Lu2FeZnO6 in R-3 | HSE | heat of formation -2.42 eV per atom
LiTlI2 in Cmcm | LDA | heat of formation -1.13 eV per atom
NaTlZnS2 in C2/m | PET-OMAD-S+D3(BJ) (machine-learned potential) | heat of formation -0.78 eV per atom
Y2ZrN3 in P-3m1 | MS-B86bl | heat of formation -1.68 eV per atom
InGaAl2P4 in Amm2 | WC | heat of formation -0.44 eV per atom
SrNiPtZn2 in Cmcm | r²SCAN | heat of formation -0.46 eV per atom
Sn3TeS2Se3 in P3m1 | r²SCAN+rVV10 | heat of formation -0.41 eV per atom
Na2HgSnSe4 in I-4 | SevenNet-0 (machine-learned potential) | heat of formation -0.64 eV per atom
Ag2HgSnSe2Te2 in Fmm2 | LDA (remark: doubtful: it includes the strain energy of another functional's geometry) | heat of formation -0.10 eV per atom
CaIn2O4 in Fd-3m | r²SCAN+rVV10 | heat of formation -2.30 eV per atom
Sc3RuRh2 in P-3m1 | GGA-PBEsol | heat of formation -0.86 eV per atom
monoclinic scheelite VBiO4 | r²SCAN | heat of formation -2.12 eV per atom
Mn4AlC in I422 | GGA-PBEsol | heat of formation 0.25 eV per atom
CsNaZn2P2 in P-3m1 | vdW-DF3-opt2 | heat of formation -0.44 eV per atom
Y4MgAg in P4/mmm | LDA | heat of formation -0.12 eV per atom
SrAgF4 in I4/mcm | HSE | heat of formation -2.53 eV per atom
W4S3Se5 in P3m1 | rVV10 | heat of formation -0.61 eV per atom
YGa3N4 in R3m | GGA-PBEsol | heat of formation -0.68 eV per atom
Ca4N2HBr in R-3m | r²SCAN | heat of formation -1.31 eV per atom
Ba2CaSrTaNbO9 in P3m1 | r²SCAN | heat of formation -3.16 eV per atom
B2 TiRu in Pm-3m | MS0 | heat of formation -0.89 eV per atom [lab value: formation enthalpy -154 kJ/mol (calorimetry)]
TiPdGe in P-62m | GGA-PBEsol | heat of formation -0.75 eV per atom
Rh2CdZn3 in Cmmm | HSE | heat of formation -0.40 eV per atom
IrPt2Ni in Pmmm | r²SCAN (remark: doubtful) | heat of formation 0.02 eV per atom
LaAu2In2 in I4/mmm | r²SCAN | heat of formation -0.70 eV per atom
YIn2Ga2N5 in Imm2 | GGA-PBEsol | heat of formation -0.45 eV per atom
Ga4B2N4AsP in Cm | SCAN (remark: doubtful: it includes the strain energy of another functional's geometry) | heat of formation -0.42 eV per atom
Sr2Ru4SiGe3 in Amm2 | r²SCAN | heat of formation -0.60 eV per atom
Ta2NbC2N in Cm | OFR2 (remark: doubtful: it includes the strain energy of another functional's geometry) | heat of formation -0.68 eV per atom
Fe3GeAl2 in P4/mmm | PET-OMat-S (machine-learned potential) | heat of formation -0.24 eV per atom
LiMgHgBi in F-43m | PET-OMat-S (machine-learned potential) | heat of formation -0.33 eV per atom
GaAl2Sb3 in Immm | r²SCAN | heat of formation 0.07 eV per atom